Sn3PtSe4S4 [P-3m1] was studied in r2SCAN+rVV10, where its density equals 5.85 g/cm³, its energy above competing phases equals 24 meV/atom and its cohesive energy equals 3.78 eV/atom.

Within r2SCAN+U, at 0 K, by one route, tungsten molybdenum oxide (WMoO6) [P1] is found to have a spontaneous polarisation of 31.9 μC/cm².

Within DFT (r2SCAN), Al2BeGeO6 [Pnma] is found to have a density of 4.54 g/cm³ and a cohesive energy of 5.99 eV/atom.

As2Te2S [R-3m] was studied in r2SCAN+rVV10, where its net moment equals 0.00 μB/atom.

Within DFT (r2SCAN), thorium phosphide (Th3P4) [I-43d] (temperature: 300) is found to have a lattice thermal conductivity in its best direction at 300 K by the Boltzmann equation in r2SCAN of 4.41 W/(m K), a mean lattice thermal conductivity with one isotope of each element at 300 K by the Boltzmann equation in r2SCAN of 4.41 W/(m K), a share of the heat-carrying phonons' scattering that is by four-phonon collisions at 300 K by the Boltzmann equation in r2SCAN of 4.4 %, a free path beyond which half of the heat is carried at 300 K by the Boltzmann equation in r2SCAN of 35.5 nm, a lattice thermal conductivity along a at 300 K by the Boltzmann equation in r2SCAN of 4.41 W/(m K) and a lattice thermal conductivity along b at 300 K by the Boltzmann equation in r2SCAN of 4.41 W/(m K).

Within DFT (r2SCAN), osmium aluminum germanide (Os3Al3Ge2) [P4/mmm] (remark: the magnetic order is undecided) is found to have a net moment of 0.00 μB/atom.

cesium potassium iron telluride (CsK2Fe8Te8) [Immm] was studied in DFT (r2SCAN), where its density equals 5.06 g/cm³, its energy above competing phases equals 38 meV/atom, its cohesive energy equals 3.46 eV/atom and its states at Fermi level equals 0.33 per eV per atom.

Within r2SCAN+rVV10, In4As3Te(100) surface [I-42m] is found to have an ionization energy of 4.80 eV.

Within r2SCAN+rVV10, TlAgBi2SnSe2S3 [P3m1] is found to have an energy of formation of -0.40 eV/atom.

Within DFT (r2SCAN), lutetium zirconium titanium nitride (Lu5Zr2TiN8) [R-3m] is found to have a width of the clear window above the lowest plasmon of 0.00 eV, a width of the hyperbolic range of photon energy of 0.00 eV, a chroma C* of 12, a lightness L* of 49, a redness a* of 12 and a yellowness b* of 1.

2H-NiBaO3 [P63/mmc] was studied in r2SCAN+U+rVV10, where its net moment equals 0.00 μB/atom.

Within r2SCAN+U, zinc nickel oxide (Zn3NiO4) [Cmc21] is found to have a volume of 11.8 Å³/atom.

niobium vanadium oxide (Nb6V4O11) [P-3m1] was studied in r2SCAN+U, where its shear modulus equals 115 GPa and its Young's modulus equals 292 GPa.

Within Boltzmann equation in r2SCAN, Cd3Cu9GeSb3Se13 [R3] (temperature: 300) is found to have a mean width of the phonons, as a share of their frequency, at 300 K by the Boltzmann equation in r2SCAN of 15.34 %.

Within r2SCAN+rVV10, Sb2O2ClF [Pc] is found to have an energy above competing phases of 22 meV/atom.

bismuth nickel titanium oxide (Bi2NiTiO6) [R3] was studied in r2SCAN+U, where its largest atomic moment equals 1.70 μB, its magnetisation equals 0.00 T and its lead of parallel spins over the best other order equals -1 meV per magnetic atom.

Within DFT (r2SCAN), MgSc4Ti11N17 [P1] is found to have a net moment of 0.00 μB/atom.

Within DFT (r2SCAN), Nd2Ca2O3N [R-3m] is found to have a contrast of the reflectance between polarisations at 633 nm of 25 points, a mean ε2 of the transitions between bands from 800 to 2500 nm of 0.2, a mean absorption of a small sphere in water from 700 to 1350 nm of 24.7 μm² per μm³ and a mean absorption of a small sphere in water from 400 to 700 nm of 19.8 μm² per μm³.

CuNaGe2Te3 [P63mc] was studied in HSEsol, where its net moment equals 0.00 μB/atom.

Within r2SCAN+rVV10, LiK2SbSe2S2 [Fmm2] is found to have an energy of formation of -1.01 eV/atom.

Within r2SCAN+U, yttrium nickel hafnium oxide (Y4Ni3HfO14) [R-3m] (temperature: 300) is found to have a lattice thermal conductivity in its best direction at 300 K by the Boltzmann equation in r2SCAN+U of 4.35 W/(m K), a mean lattice thermal conductivity with one isotope of each element at 300 K by the Boltzmann equation in r2SCAN+U of 4.27 W/(m K), a share of the heat-carrying phonons' scattering that is by four-phonon collisions at 300 K by the Boltzmann equation in r2SCAN+U of 24.5 %, a free path beyond which half of the heat is carried at 300 K by the Boltzmann equation in r2SCAN+U of 41.9 nm, a lattice thermal conductivity along a at 300 K by the Boltzmann equation in r2SCAN+U of 4.35 W/(m K) and a lattice thermal conductivity along b at 300 K by the Boltzmann equation in r2SCAN+U of 4.35 W/(m K).

Zn8Si18O41(BO3)2 [C2] was studied in DFT (r2SCAN) (remark: without LO-TO splitting), where its top optical phonon equals 1428 cm-1.

barium mercury molybdenum oxide (Ba2HgMoO6) [I4/m] was studied in r2SCANh, where its calculated band gap equals 2.79 eV.

iridium telluride (Ir2Te5) [P1] was studied in r2SCAN+rVV10, where its net moment equals 0.00 μB/atom.

CoNiCu2 intermetallic [P-6m2] was studied in DFT (r2SCAN), where its bulk modulus equals 187 GPa.

When RbCuHfS3 (Cmcm) is measured, the band gap is 1.7 eV (powder, diffuse reflectance). Within DD-r2SCANH with spin-orbit coupling, rubidium copper hafnium sulfide (RbCuHfS3) [Cmcm] is found to have a calculated band gap of 1.91 eV.

Within a learned potential, harmonic, on a structure that the potential relaxed and DFT didn't, gallium vanadium oxide (GaVO4) [Cc] is found to have a lowest optical phonon at Γ (negative if imaginary) by a learned potential of 64 cm⁻¹, a highest phonon at Γ without the LO shift by a learned potential of 1009 cm⁻¹, a lowest phonon among the waves that double the cell (negative if imaginary) by a learned potential of 28 cm⁻¹, a most imaginary phonon (negative, or 0 if there is none) by a learned potential of 0 cm⁻¹, a top of the phonon spectrum by a learned potential of 1023 cm⁻¹ and a mean phonon frequency by a learned potential of 413 cm⁻¹.

Measurements on Fe2O3 (hematite, R-3c) find a refractive index of 3.22 (at 589 nm) and a size of the birefringence of 0.28 (at 589 nm, uniaxial negative). Within HSE06 with independent particles, at long wavelengths, iron oxide (Fe2O3) [C2/m] (wavelength: 193) is found to have a long-wave refractive index by independent particles on HSE06's bands of 2.15 and a long-wave birefringence by independent particles on HSE06's bands of 0.051.

Hf4SeS3(11-20) surface [P-6m2] was studied in DFT (r2SCAN), where its surface energy equals 1.81 J/m2.

KAl3SnP4 [P63mc] was studied in r2SCAN+rVV10, where its energy of formation equals -0.61 eV/atom.

Within DFT (r2SCAN), La2SrB15H2 [I4/mmm] is found to have a shear modulus of 103 GPa and a Young's modulus of 242 GPa.

Within DFT (r2SCAN), the (110) facet of chromium carbide (Cr2C) [Pbcn] is found to have a surface energy of 2.60 J/m2.